cubic LiCu$_3$TiTe$_4$ (P$\bar{4}$3m, No. 215) by rev-vdW-DF2 → theoretical band gap 0.96 eV [experimental value: band gap 1.34 eV (powder, diffuse reflectance)]